Computed values

| Formula | Symmetry | System | Functional | Result | measured |
|---|---|---|---|---|---|
| Mn2As2O7 | C2/m | spins alternating (100) planes | DFT (r2SCAN) | ρ 4.433 g/cm³; average nearest-neighbour interatomic distance 1.770 angstrom | - |
| tetragonal BaYAlO4 | I4mm, #107 | - | DFT-PBEsol | ρ 5.788 g/cm³; average nearest-neighbour interatomic distance 2.028 angstrom; length of lattice vector a 3.690 angstrom; cell parameter along the c axis 13.37 angstrom; ⟨d⟩ from the Y site to its 9 NNs 2.508 angstrom | - |
| KIn3I4 | Cmmm | - | DFT-PBEsol | ρ 4.565 g/cm³; average nearest-neighbour interatomic distance 3.425 angstrom; length of lattice vector a 9.720 angstrom; lattice parameter b 13.74 angstrom; cell parameter along the c axis 4.854 angstrom; ⟨d⟩ from the In site to its 6 NNs 3.428 angstrom | - |
| TiVS2 | P312 | - | DFT (r2SCAN) | ρ 4.805 g/cm³; average nearest-neighbour interatomic distance 2.414 angstrom; length of lattice vector a 5.607 angstrom; cell parameter along the c axis 6.204 angstrom | - |
| rhombohedral BaLi4Sb2 | R-3m, #166 | - | DFT (r2SCAN) | ρ 3.905 g/cm³; average nearest-neighbour interatomic distance 2.910 angstrom; length of lattice vector a 4.773 angstrom; cell parameter along the c axis 26.42 angstrom; d_avg (Li site to first-shell neighbours) 2.984 angstrom | - |
| hexagonal Sc3NiCu2Al3 | P-62m, #189 | - | DFT (r2SCAN) | ρ 4.560 g/cm³; average nearest-neighbour interatomic distance 2.594 angstrom; length of lattice vector a 6.985 angstrom; cell parameter along the c axis 3.461 angstrom; ⟨d⟩ from the Ni site to its 9 NNs 2.580 angstrom | - |
| cubic sodium tantalate | - | - | hybrid DFT (HSE06) | ρ 6.839 g/cm³; average nearest-neighbour interatomic distance 2.133 angstrom; length of lattice vector a 3.940 angstrom; ⟨d⟩ from the Na site to its 12 NNs 2.786 angstrom | a = 3.931 Å (diffraction); NaTaO3 (Pnma): density 7.127 g/cm³ (single crystal) |
| hexagonal Zr3Ir2PdAl3 | P-62m, #189 | - | DFT (r2SCAN) | ρ 8.952 g/cm³; average nearest-neighbour interatomic distance 2.666 angstrom; length of lattice vector a 7.133 angstrom; cell parameter along the c axis 3.559 angstrom; ⟨d⟩ from the Ir site to its 9 NNs 2.760 angstrom | - |
| cubic copper(II) bromide | Pa-3, #205 | - | DFT-PBEsol | ρ 5.958 g/cm³; average nearest-neighbour interatomic distance 2.572 angstrom; length of lattice vector a 6.291 angstrom; ⟨d⟩ from the Cu site to its 6 NNs 2.572 angstrom | CuBr2 (monoclinic, C2/m): density 4.77 g/cm³ (298 K) |
| monoclinic TiTa2Mo4 | C2/m, #12 | - | DFT (r2SCAN) | ρ 11.49 g/cm³; average nearest-neighbour interatomic distance 2.732 angstrom; length of lattice vector a 10.14 angstrom; lattice parameter b 3.187 angstrom; cell parameter along the c axis 7.151 angstrom; cell angle beta (conventional cell) 97.05 degrees | - |
| Zr3TiSb4 | P-6m2 | P-6m2 order with 50% unlike pairs | DFT (r2SCAN) | ρ 6.950 g/cm³; average nearest-neighbour interatomic distance 2.850 angstrom; length of lattice vector a 4.082 angstrom; cell parameter along the c axis 26.78 angstrom | - |
| hexagonal nickel trialuminide | P63/mmc, #194 | - | DFT (r2SCAN) | ρ 4.104 g/cm³; average nearest-neighbour interatomic distance 2.426 angstrom; length of lattice vector a 4.164 angstrom; cell parameter along the c axis 7.523 angstrom; ⟨d⟩ from the Ni site to its 11 NNs 2.595 angstrom | NiAl3 (ε, Pnma): density 3.95 g/cm³ |
| molybdenum | - | -1.2% strain applied along the [001] axis | DFT (r2SCAN) | ρ 10.23 g/cm³; average nearest-neighbour interatomic distance 2.725 angstrom; d_min(Mo–first shell) 2.725 angstrom; maximum distance from Mo to its first-shell neighbors 2.725 angstrom; mean lateral strain ε_lat 0.293 % | unstrained Mo (bc cubic, Im-3m): density 10.2 g/cm³ (293 K) |
| MgIrNiIn | F-43m | - | DFT (r2SCAN) | ρ 10.64 g/cm³; average nearest-neighbour interatomic distance 2.704 angstrom; length of lattice vector a 6.245 angstrom; ⟨d⟩ from the Ir site to its 8 NNs 2.704 angstrom | - |
| trigonal Sr2CdZnO2Te2 | P3m1, #156 | - | hybrid DFT (HSE06) | ρ 5.359 g/cm³; average nearest-neighbour interatomic distance 2.314 angstrom; length of lattice vector a 4.228 angstrom; cell parameter along the c axis 12.82 angstrom; ⟨d⟩ from the Te site to its 3 NNs 2.730 angstrom | - |
| tetragonal Na2H4InO4Cl | P4/nmm, #129 | - | DFT-PBEsol | ρ 2.785 g/cm³; average nearest-neighbour interatomic distance 1.410 angstrom; length of lattice vector a 7.849 angstrom; cell parameter along the c axis 5.114 angstrom; ⟨d⟩ from the In site to its 4 NNs 2.057 angstrom | - |